DFT results

Crystal & Space group & Case & Theory & Remark & Result & experimental value \\
\hline
trigonal NaAsSeTe & P3m1 & - & PET-OMAD-S+D3(BJ) (machine-learned potential) & - & formation energy per atom -0.10 eV/atom & - \\
H2CdO2 & P-3m1 & -2.4% biaxial strain in the (0001) plane & LDA & - & lowest ω_opt(Γ) (< 0 if imaginary) 236.5 cm^-1 & - \\
tetragonal CrMoO6 & P4/n & - & SevenNet-l3i5 (machine-learned potential) & doubtful: it relaxed to a cell whose proportions differ from the given one's by over 8% & maximum zone-centre vibrational frequency of the computational cell 1045 cm^-1 & - \\
orthorhombic K2Co6O7 & Pnnm & - & PBE+U & - & formation energy per atom -1.33 eV/atom & - \\
K2CuMnF6 & Fm-3m & - & PW91 & - & net magnetic moment μ 0.40 μB per atom & - \\
cubic Mn3SnC & Pm-3m & +2.4% isotropic strain within the (111) plane & WC & - & electronic density of states near the Fermi level (within about 0.2 eV) 0.788 states/eV per atom; spin polarization near the Fermi level -36.47 %; maximum site-projected spin moment 1.046 μB & Mn3SnC (Pm-3m): ordered moment 2.3 μB (for Mn, give or take 0.1, the larger of two different Mn moments, at 6 K, by neutron diffraction, on a powder) \\
orthorhombic GaAl2BN4 & Fmm2 & - & PET-MAD-S 1.6 (machine-learned potential) & - & volume per atom 9.4 Å³ per atom & - \\
ReSTe & - & two-dimensional crystal & PBEsol & - & electronic density of states near the Fermi level (within about 0.2 eV) 0.741 states/eV per atom & - \\
Mn2GaAl & Pmmm & no spin & PBE & - & lattice constant a 2.939 angstrom; b-axis length 2.939 angstrom; theoretical density 6.868 g/cc; mean nearest-neighbour distance 2.524 angstrom & - \\
orthorhombic PbSnSSe & Amm2 & under uniaxial strain of +1.6% in the [100] direction, other dimensions fixed & vdW-DF-C09 & - & hole effective mass (harmonic mean over directions) 0.133 m₀; strain energy per atom 1.824 meV/atom; tension-positive uniaxial stress 1.354 GPa & - \\
wurtzite aluminium phosphide & P63mc & -1.2% isotropic strain within the (11-20) plane & MACE-MPA-0+D3(BJ) (machine-learned potential) & - & strain energy per atom 3.053 meV/atom; average in-plane stress (tensile positive) -1.994 GPa & - \\
rhombohedral CaTi4S8 & R-3m & [11-20] axis strained uniaxially by -2% & PBE & - & lattice constant a 6.845 angstrom; unit-cell parameter c 20.52 angstrom; theoretical density 2.957 g/cc; mean nearest-neighbour distance 2.454 angstrom; minimum distance from Ca to its nearest neighbors 2.791 angstrom; maximum distance from Ca to its first-shell neighbors 2.794 angstrom & - \\
rhombohedral AlBiFe2O6 & R3 & - & SCAN & - & hole effective mass (harmonic mean over directions) 1.376 m₀; maximum site-projected spin moment 3.967 μB & - \\
trigonal ZrV5CN5 & P3m1 & +1% isotropic strain within the (0001) plane & GFN1-xTB (tight binding) & doubtful: it relaxed to a cell whose proportions differ from the given one's by over 8% & volume per atom 9.2 Å³ per atom & - \\
perovskite potassium trifluorozincate & - & - & PBE & - & volume per atom 13.9 Å³ per atom & volume 13.29 Å³/atom (diffraction) \\
monoclinic NiCuAl2 & P2/m & -0.5% isotropic strain within the (001) plane & r²SCAN & - & electronic density of states near the Fermi level (within about 0.2 eV) 0.337 states/eV per atom; mean Fermi velocity ⟨vF⟩ 7.149 10⁵ m/s & - \\
rhombohedral Hf5SiN8 & R-3m & - & PET-MAD-S 1.6 (machine-learned potential) & - & shear modulus (VRH average) 94.22 GPa; polycrystalline Young's modulus (Hill) 246.8 GPa; stiffness matrix element C11 399.4 GPa; stiffness matrix element C12 153.5 GPa; stiffness matrix element C13 127.3 GPa; stiffness matrix element C33 338.6 GPa & - \\
trigonal TiSnS3Se & P3m1 & - & r²SCAN & doubtful: it includes the strain energy of another functional's geometry & formation energy per atom -0.92 eV/atom & - \\
monoclinic Ba2Sc4ZrNbO12 & Pm & - & r²SCAN & doubtful & electronic density of states near the Fermi level (within about 0.4 eV) 0.136 states/eV per atom & - \\
rhombohedral GeSi5C5Sn & R3 & -2% isotropic strain within the (0001) plane & PBEsol & - & volume per atom 12.4 Å³ per atom & - \\
trigonal Ga2AlP3 & P-3m1 & - & GFN1-xTB (tight binding) & - & volume per atom 18.1 Å³ per atom & - \\
monoclinic HfZr2TiO8 & Cm & - & SCAN & - & average electron effective mass 1.05 m₀ & - \\
ScBa2TaO6 & Amm2 & - & MACE-MPA-0 (machine-learned potential) & - & shear modulus (VRH average) 77.47 GPa; polycrystalline Young's modulus (Hill) 192.6 GPa; Hill-averaged Poisson ratio 0.243; vL (polycrystal) 5.791 km s⁻¹; isotropic aggregate VS 3.376 km s⁻¹; θD from the mean sound velocity 456.4 K & - \\
trigonal GaAlAs2 & P3m1 & - & PBEsol & - & shear modulus (VRH average) 40.02 GPa; polycrystalline Young's modulus (Hill) 101.0 GPa; stiffness matrix element C11 130.0 GPa; stiffness matrix element C12 47.57 GPa; stiffness matrix element C13 32.90 GPa & - \\
orthorhombic NbVO4 & Cmmm & - & PBEsol & - & volume per atom 10.8 Å³ per atom & - \\
tetragonal Fe3Co2Ni & P4/mmm & [001] axis strained uniaxially by +3% & LDA & - & lattice constant a 2.770 angstrom; unit-cell parameter c 8.273 angstrom; theoretical density 9.001 g/cc; mean nearest-neighbour distance 2.390 angstrom; minimum distance from Fe to its nearest neighbors 2.385 angstrom; maximum distance from Fe to its first-shell neighbors 2.784 angstrom & - \\
trigonal Ga3N2P & P3m1 & - & PBEsol & - & electronic density of states near the Fermi level (within about 0.4 eV) 0.054 states/eV per atom & - \\
trigonal NbWS2Se2 & P3m1 & (0001)-plane biaxial strain: -2.4%, cell clamped out of plane & MS2 & - & computed energy band gap 0.00 eV & - \\
Ni4AuCuSn2 & R-3m & +3% biaxial strain in the (0001) plane & PBE & - & electronic density of states near the Fermi level (within about 0.2 eV) 0.610 states/eV per atom; strain energy per atom 20.06 meV/atom; average in-plane stress (tensile positive) 7.232 GPa & - \\
PdSe2 & Pa-3 & at 3 GPa & PBEsol & - & electronic density of states near the Fermi level (within about 0.4 eV) 0.550 states/eV per atom; enthalpy referenced to the octahedrally coordinated 1T polymorph 37.06 meV/atom & - \\
orthorhombic titanium orthosilicate & Cmmm & [100] axis strained uniaxially by -1.5% & PBE & - & lowest ω_opt(Γ) (< 0 if imaginary) 112.8 cm^-1 & - \\
hexagonal rubidium graphite & P6/mmm & (0001)-plane biaxial strain: +3%, cell clamped out of plane & PBEsol & - & electronic density of states near the Fermi level (within about 0.2 eV) 0.233 states/eV per atom; strain energy per atom 45.93 meV/atom; average in-plane stress (tensile positive) 17.66 GPa & - \\